Simulation summary

Within r2SCAN+rVV10, orthorhombic SiS2 in Ibam is found to have a highest vibration at Γ, without the longitudinal shift of 623 cm⁻¹, a strongest Raman line between 120 and 400 cm⁻¹ of 144 cm⁻¹, a scattering efficiency of the strongest Raman line between 120 and 400 cm⁻¹ of 283.4 10⁻⁹ per cm and steradian, a scattering efficiency of all the Raman lines between 120 and 400 cm⁻¹, longitudinal ones aside of 524.5 10⁻⁹ per cm and steradian and a share of the strongest Raman line between 120 and 400 cm⁻¹ in the spectrum's area of 22 %. Measurements on it find a highest zone-centre phonon of 630 cm⁻¹ (bulk chain structure of edge-sharing tetrahedra, Raman).
LiRuCuSi in F-43m was studied in r2SCAN meta-GGA, where its highest vibration at Γ, without the longitudinal shift equals 481 cm⁻¹, its lowest optical vibration equals 194 cm⁻¹ and its root-mean-square frequency of the vibrations equals 306 cm⁻¹.
Within r2SCAN meta-GGA, Ni3CdH in Pm-3m is found to have a highest vibration at Γ, without the longitudinal shift of 607 cm⁻¹, a lowest optical vibration of 140 cm⁻¹ and a frequency of H in step with its own copies of 603 cm⁻¹.
Within r2SCAN+rVV10, K2AgCoF6 in R-3 is found to have a highest vibration at Γ, without the longitudinal shift of 558 cm⁻¹, a frequency of the strongest Raman line of 530 cm⁻¹, a scattering efficiency of the strongest Raman line above 50 cm⁻¹ of 6720.9 10⁻⁹ per cm and steradian, a scattering efficiency of all the Raman lines above 50 cm⁻¹, longitudinal ones aside of 10502.0 10⁻⁹ per cm and steradian and a share of the strongest Raman line in the area of all above 50 cm⁻¹, longitudinal ones aside of 64 %.